DFT results

We ran LAK on CsCl-type scandium antimonide and found that its cell volume per atom is 24 Å³/atom. Measurements on ScSb (Fm-3m) find a volume of 24.87 Å³/atom (diffraction).